Simulation summary

Calculations on hexagonal BaTiO₃ in #194 (+1% uniaxial strain along [1-100]) with PBE yield a length of lattice vector a of 5.802 Å, a c-axis lattice parameter of 14.02 Å, a mass density of 5.720 g/cm^3, a mean NN distance of 2.155 Å, a smallest first-neighbour distance of titanium of 1.968 Å and a distance from titanium to the furthest atom in its first coordination sphere of 2.016 Å. When unstrained BaTiO3 (hexagonal, P63/mmc) is measured, a = 5.735, c = 14.05 Å and the density is 5.8 g/cm³.

With PBE, we obtain for orthorhombic GaAl₃PSbAs₂ in #38 (+1.2% biaxial strain in the (001) plane) a length of lattice vector a of 4.148 Å, a b-axis length of 8.310 Å, a c-axis lattice parameter of 11.45 Å, a mass density of 3.815 g/cm^3, a mean NN distance of 2.475 Å and a smallest first-neighbour distance of aluminum of 2.430 Å.

Calculations on orthorhombic NbTi₃Si₂Ge₂ in #47 with PBEsol yield a length of lattice vector a of 3.606 Å, a b-axis length of 4.483 Å, a c-axis lattice parameter of 7.515 Å, a mass density of 5.985 g/cm^3, a mean NN distance of 2.596 Å and a smallest first-neighbour distance of titanium of 2.572 Å.

Calculations on NbWMoS6 in Cm (+3% biaxial strain in the (010) plane) with r2SCAN+D3(BJ) yield a length of lattice vector a of 12.56 Å, a b-axis length of 3.208 Å, a c-axis lattice parameter of 9.882 Å, a mass density of 5.439 g/cm^3, a mean NN distance of 2.419 Å and a smallest first-neighbour distance of molybdenum of 2.413 Å.

With PBE, we obtain for rhombohedral TlFeO₃ in #167 (spins ferromagnetic) a length of lattice vector a of 5.449 Å, a c-axis lattice parameter of 13.29 Å, a mass density of 8.987 g/cm^3 and a mean NN distance of 2.035 Å.

With PBEsol, we obtain for orthorhombic AgNO₂ in #44 (remark: doubtful) a length of lattice vector a of 3.328 Å, a b-axis length of 6.415 Å and an average distance from the Ag site to its 7 nearest neighbors of 2.557 Å. Experimentally, it has a = 3.528, b = 6.172, c = 5.181 Å (diffraction, on the paper's own axes).

Calculations on orthorhombic PtAuSn₈ in #21 (+2.4% biaxial strain in the (010) plane) with PBE yield a length of lattice vector a of 6.794 Å, a b-axis length of 11.57 Å, a c-axis lattice parameter of 6.722 Å, a mass density of 8.429 g/cm^3, a mean NN distance of 2.866 Å and a smallest first-neighbour distance of gold of 2.955 Å.

With PBE+U, we obtain for trigonal K₂V₂B₂O₇ in #163 a length of lattice vector a of 5.206 Å and a c-axis lattice parameter of 17.41 Å.

Calculations on monoclinic Zr₆CN₅ in #12 (+1% biaxial strain in the (010) plane) with PBE yield a length of lattice vector a of 10.42 Å, a b-axis length of 4.598 Å, a c-axis lattice parameter of 6.594 Å, a mass density of 6.971 g/cm^3, a mean NN distance of 2.299 Å and a smallest first-neighbour distance of carbon of 2.299 Å.

With LDA, we obtain for rhombohedral SnSiGe₂ in #160 (+1.6% biaxial strain in the (0001) plane) a length of lattice vector a of 4.152 Å, a c-axis lattice parameter of 39.91 Å, a mass density of 4.884 g/cm^3, a mean NN distance of 2.471 Å, a smallest first-neighbour distance of germanium of 2.378 Å and a distance from germanium to the furthest atom in its first coordination sphere of 2.629 Å.

Calculations on monoclinic WMoTe₄ in #8 (+1.6% uniaxial strain along [010]) with rev-vdW-DF2 yield a length of lattice vector a of 14.20 Å, a b-axis length of 3.598 Å, a c-axis lattice parameter of 6.114 Å, a mass density of 8.484 g/cm^3, a mean NN distance of 2.730 Å and a smallest first-neighbour distance of tungsten of 2.728 Å.

Calculations on rhombohedral Li₅NCl₂ in #166 (-1.5% uniaxial strain along [1-100]) with r²SCAN yield a length of lattice vector a of 3.585 Å, a c-axis lattice parameter of 28.63 Å, a mass density of 1.852 g/cm^3, a mean NN distance of 2.171 Å, a smallest first-neighbour distance of chlorine of 2.494 Å and a distance from chlorine to the furthest atom in its first coordination sphere of 2.563 Å.

Calculations on tetragonal YSc₂InN₄ in #119 (-1% biaxial strain in the (001) plane) with PBE yield a length of lattice vector a of 4.632 Å, a c-axis lattice parameter of 9.405 Å, a mass density of 5.754 g/cm^3, a mean NN distance of 2.267 Å, a smallest first-neighbour distance of yttrium of 2.319 Å and a distance from yttrium to the furthest atom in its first coordination sphere of 2.431 Å.

Calculations on A-type La₂O₃ with PBE yield a length of lattice vector a of 3.940 Å, a c-axis lattice parameter of 6.188 Å, a mass density of 6.502 g/cm^3, a mean NN distance of 2.444 Å, a smallest first-neighbour distance of oxygen of 2.370 Å and a distance from oxygen to the furthest atom in its first coordination sphere of 2.742 Å. In the lab, it shows a = 3.93, c = 6.139 Å (powder X-ray diffraction) and a density of 6.51 g/cm³ (approximate).

With rev-vdW-DF2, we obtain for tetragonal Pb₂OS in #115 a length of lattice vector a of 4.700 Å, a c-axis lattice parameter of 4.117 Å, a mass density of 8.445 g/cm^3 and a mean NN distance of 2.651 Å.

Calculations on trigonal AgIn in #156 (-0.8% uniaxial strain along [0001]) with r²SCAN yield a length of lattice vector a of 3.226 Å, a c-axis lattice parameter of 9.364 Å, a mass density of 8.764 g/cm^3, a mean NN distance of 2.895 Å, a smallest first-neighbour distance of indium of 2.949 Å and a distance from indium to the furthest atom in its first coordination sphere of 3.235 Å.

With PBE+D3(BJ), we obtain for trigonal WMoS₃Se in #156 a length of lattice vector a of 3.181 Å, a c-axis lattice parameter of 24.56 Å, a mass density of 7.022 g/cm^3 and a mean NN distance of 2.436 Å.

With rev-vdW-DF2, we obtain for trigonal WMo₂S₄Se₂ in #156 (+0.75% uniaxial strain along [1-100]) a length of lattice vector a of 3.232 Å, a c-axis lattice parameter of 18.76 Å, a mass density of 6.505 g/cm^3, a mean NN distance of 2.443 Å, a smallest first-neighbour distance of tungsten of 2.418 Å and a distance from tungsten to the furthest atom in its first coordination sphere of 2.542 Å.

Calculations on tetragonal Tl₄PbTe₃ in #140 (+0.75% biaxial strain in the (001) plane) with r²SCAN yield a length of lattice vector a of 9.027 Å, a c-axis lattice parameter of 13.23 Å, a mass density of 8.673 g/cm^3, a mean NN distance of 3.222 Å, a smallest first-neighbour distance of thallium of 3.193 Å and a distance from thallium to the furthest atom in its first coordination sphere of 3.728 Å. Measurements on unstrained Tl4PbTe3 (tetragonal, I4/mcm) find a = 8.841 Å and a density of 9.07 g/cm³ (experimental density).

With PBEsol, we obtain for orthorhombic RuNi₃Si₈ in #65 (+1% biaxial strain in the (001) plane) a length of lattice vector a of 7.816 Å, a b-axis length of 10.97 Å, a c-axis lattice parameter of 3.805 Å, a mass density of 5.107 g/cm^3, a mean NN distance of 2.350 Å and a smallest first-neighbour distance of ruthenium of 2.392 Å.

Calculations on orthorhombic TiNbO₄ in #51 with r²SCAN yield a length of lattice vector a of 3.891 Å, a b-axis length of 6.147 Å, a c-axis lattice parameter of 9.106 Å, a mass density of 3.122 g/cm^3, a mean NN distance of 1.894 Å and a smallest first-neighbour distance of niobium of 1.847 Å.

With PBE, we obtain for tetragonal LuSi₂TaO₈ in #82 a length of lattice vector a of 4.743 Å, a c-axis lattice parameter of 10.60 Å, a mass density of 7.519 g/cm^3, a mean NN distance of 1.745 Å, a smallest first-neighbour distance of oxygen of 1.664 Å and a distance from oxygen to the furthest atom in its first coordination sphere of 1.671 Å.

With PBE, we obtain for GaNbO4 in Cmmm (+1.5% biaxial strain in the (001) plane) a length of lattice vector a of 6.645 Å, a b-axis length of 6.902 Å, a c-axis lattice parameter of 3.017 Å, a mass density of 5.439 g/cm^3, a mean NN distance of 1.996 Å and a smallest first-neighbour distance of oxygen of 1.996 Å.

With PBEsol, we obtain for Hf2ZrO6 in P-3m1 a length of lattice vector a of 3.571 Å, a c-axis lattice parameter of 8.748 Å, a mass density of 9.353 g/cm^3 and a mean NN distance of 2.183 Å.